DFT results

[HSE06] Li2MgF4 (Cmmm): average volume per atom = 10 A^3/atom
[LDA] Fe₂P₂O₇ (iron(II) diphosphate) (No. 12), +1% uniaxial strain along [010]: average volume per atom = 11 A^3/atom; vs experiment: unstrained Fe2P2O7 (P21/c): volume 11.11 Å³/atom (298 K, diffraction)
[PET-OMAD-S (machine-learned potential)] Pb₂SbTaO₆ (No. 148), at 6 GPa: average volume per atom = 14 A^3/atom
[PET-OMat-S (machine-learned potential)] Zr3In2Ga (P4/mmm), -2.25% uniaxial strain along [100]: average volume per atom = 21 A^3/atom
[r²SCAN] SrIr2In9 (P6/mmm), +1.2% biaxial strain in the (11-20) plane: average volume per atom = 25 A^3/atom
[GGA-PBEsol] Be₃CdS₄ (No. 215): average volume per atom = 17 A^3/atom
[GGA-PBEsol] MnAl (Pm-3m): average volume per atom = 12 A^3/atom
[r2SCAN+D3(BJ)-ATM] C₃H₆N₈ (No. 2), at 2 GPa: average volume per atom = 8 A^3/atom; vs experiment: C3H6N8 (P-1) at ambient pressure: volume 8.57 Å³/atom (150 K, diffraction)
[MACE-MPA-0 (machine-learned potential)] Pb₂Sn₂MgS₅ (No. 160): average volume per atom = 24 A^3/atom
[PET-MAD-S 1.6+D3(BJ) (machine-learned potential)] RaAg₂SiS₄ (No. 23) (remark: doubtful): average volume per atom = 24 A^3/atom
[GGA-PBEsol] Ga₂AlP₃ (No. 8), at 2 GPa: average volume per atom = 20 A^3/atom
[AM05] Li₂SiO₃ (dilithium metasilicate) (No. 36): average volume per atom = 10 A^3/atom; vs experiment: volume 9.83 Å³/atom (298 K, diffraction)
[r²SCAN] Mn₅Co (No. 189): average volume per atom = 10 A^3/atom
[GGA-PBEsol] L12 PtCo₃: average volume per atom = 12 A^3/atom
[MACE-MPA-0 (machine-learned potential)] Ba₂ScBiPb₂O₉ (No. 65): average volume per atom = 16 A^3/atom
[r²SCAN] BiP (P21/m), at 0.5 GPa: average volume per atom = 27 A^3/atom
[SevenNet-0+D3(BJ) (machine-learned potential)] BaSrZr₂O₆ (No. 38), -1% biaxial strain in the (100) plane: average volume per atom = 15 A^3/atom
[LDA] AlSe (aluminium monoselenide) (No. 225): average volume per atom = 19 A^3/atom
[vdW-DF3-opt1] C18H10F2N2O4 (P-1): average volume per atom = 10 A^3/atom; vs experiment: volume 10.92 Å³/atom (293 K, diffraction)
[CHGNet 0.3.0 (machine-learned potential)] Mg4HgPbSe4Te2 (Cm): average volume per atom = 31 A^3/atom
[PET-OMAD-S (machine-learned potential)] hcp elemental iron: average volume per atom = 10 A^3/atom; vs experiment: Fe (Im-3m): volume 11.64 Å³/atom (10 K, diffraction)
[SevenNet-l3i5 (machine-learned potential)] NiGa₄ (No. 152): average volume per atom = 16 A^3/atom
[GGA-PBEsol] MnAl12 (Im-3), -1.5% biaxial strain in the (001) plane: average volume per atom = 15 A^3/atom
[SevenNet-0 (machine-learned potential)] Ti₅C₂N₃ (No. 71), -3% biaxial strain in the (001) plane: average volume per atom = 9 A^3/atom